First-principles data

F4O2SrTl2 (Ccce)
functional: HSE06
theoretical direct band gap: 1.46 eV

FeNi2Pt (P4/mmm)
functional: r2SCAN+rVV10
net spin moment: 1.31 μ_B/atom

F5NiSr (C2/c)
functional: r2SCAN+U
D_calc: 3.77 g/cm³
formation energy ΔEcp relative to the most competing phases: 31 meV atom⁻¹

Mn2MoO4 (C2/m)
functional: r2SCAN+U
formation energy: -1.90 eV atom⁻¹

Pb2TeO2F4 (C2/m)
functional: r2SCAN+rVV10
net spin moment: 0.00 μ_B/atom

F15Sc3V2 (Amm2)
functional: r2SCAN+U
formation energy: -3.82 eV atom⁻¹

BaO6Ru2 (F222)
functional: a test of r2SCAN+rVV10's magnetic order (no splitting calculated)
mean altermagnetic spin-splitting energy calculated with the HSE06 hybrid functional: 0.000 eV

HgSe (mercury selenide) (P4/nmm)
functional: GGA-PBE
average volume per atom: 28.7 A^3/atom
measured: HgSe (F-43m): volume = 28.15 Å³/atom (diffraction)